Formula  Symmetry  System  Theory  Remark  Result  experiment
V8CrW  C2/m, no. 12  -  HSE  doubtful: it relaxed to a cell whose proportions differ from the given one's by over 8%  density of states within about 0.2 eV of the Fermi level 0.850 states/eV per atom  -
Cu4NiSi2S7  C2, no. 5  -  r²SCAN  -  lattice constant a 11.60 Å; lattice constant b 5.189 Å; lattice constant c 8.168 Å; density 4.061 g/cm³; mean distance to the nearest neighbour 2.183 Å; β of the conventional cell 99.18 °  a = 11.551 Å (on the paper's own axes)
ScTiPbN  P-3m1, no. 164  P-3m1 order with 17% unlike pairs  TM  doubtful: it includes the strain energy of another functional's geometry  energy relative to the P-3m1 order with 0% unlike pairs 6.346 meV/atom  -
InScZnO4  R3m, no. 160  -1% biaxial strain in the (0001) plane  optB86b-vdW  -  hole mass (harmonic mean over directions) 1.760 m_e  -
K4Na2SbBi  P-6m2, no. 187  -  WC  -  volume 38.0 Å³ per atom  -
Rb2Sn2AsBi  P3m1, no. 156  on the lattice of Rb2Sn2SbBi  GGA-PBEsol  doubtful: the gap is so narrow that the bands may be crossed or inverted  computed band gap 0.11 eV  -
Nb4N3  Cmmm  -  r²SCAN-L  -  density of states within about 0.2 eV of the Fermi level 0.506 states/eV per atom  -
hcp La  P63/mmc  -  PBEsol+U  -  density of states within about 0.2 eV of the Fermi level 1.829 states/eV per atom; mean Fermi velocity 3.584 10⁵ m/s  -
ordered Sc0.5Al1.5BN3  P3m1, no. 156  at 10 GPa  GGA-PBEsol  -  mean electron mass 0.92 electron masses  -
Fe4ZnGa  C2/m, no. 12  spins up-up-down  GGA-PBEsol  -  density of states within about 0.4 eV of the Fermi level 0.932 states/eV per atom; spin polarisation near the Fermi level 5.72 %; largest spin moment on one atom 2.139 μB; energy relative to the parallel start 141.2 meV per Fe atom  -
Ta2PtSiGe  I4/m, no. 87  -  HSEsol  -  density of states within about 0.4 eV of the Fermi level 0.388 states/eV per atom  -
Rb3K2CuAsP  R-3m, no. 166  R-3m order with 100% unlike pairs  HSE  -  volume 32.4 Å³ per atom  -
TlAlW2O8  P-3m1  -  PBEsol0  -  computed smallest direct gap 7.000 eV; median energy of the optical transitions 10.30 eV  -
BaWO4  I4_1/amd, no. 141  -  SevenNet-0 (machine-learned potential)  -  volume 20.1 Å³ per atom  -
ordered Ba0.5Sr0.5TiO3  P4/mmm, no. 123  +1.6% biaxial strain in the (001) plane  HSE  -  computed smallest direct gap 3.398 eV  Ba0.5Sr0.5TiO3 (alloy, Pm-3m): smallest direct gap 3.96 eV (film, optical transmittance)
MgGe5O6  P4mm, no. 99  at 3 GPa  r²SCAN+rVV10  -  volume 13.2 Å³ per atom  -
HfTe  P4/nmm, no. 129  +3.6% biaxial strain in the (001) plane  rVV10  -  density of states within about 0.2 eV of the Fermi level 0.667 states/eV per atom; mean Fermi velocity 2.987 10⁵ m/s; energy relative to the unstrained cell 37.89 meV/atom; mean in-plane stress, positive in tension 6.185 GPa  -
LaScSb  I4/mmm, no. 139  -  r²SCAN  -  volume 28.9 Å³ per atom  -
Y2Ni4AlGe3  P-4m2, no. 115  +3% uniaxial strain along [100]  HSE  -  volume 16.0 Å³ per atom  -
Mo15Sn2Se19  R-3c  -2% biaxial strain in the (0001) plane  GGA-PBEsol  -  volume 20.9 Å³ per atom  -
delafossite CuGaO2  R-3m, no. 166  -0.75% uniaxial strain along [11-20]  PET-OMat-S (machine-learned potential)  -  energy relative to the unstrained cell 0.381 meV/atom; uniaxial stress, positive in tension -1.412 GPa  -
ordered In0.125Al0.875P0.25As0.75  Pm, no. 6  -  LAK  doubtful: it includes the strain energy of another functional's geometry  energy of formation -0.59 eV per atom  -
Sc4Pt3Zn  P4/mmm, no. 123  +0.8% biaxial strain in the (001) plane  GGA-PBEsol  -  density of states within about 0.2 eV of the Fermi level 0.571 states/eV per atom; mean in-plane stress, positive in tension 1.350 GPa  -
MnRh5Ag2  I4/mmm  on the lattice of MnRh5Cu2  r²SCAN  -  density of states within about 0.2 eV of the Fermi level 0.889 states/eV per atom; spin polarisation near the Fermi level 35.72 %; largest spin moment on one atom 3.287 μB  -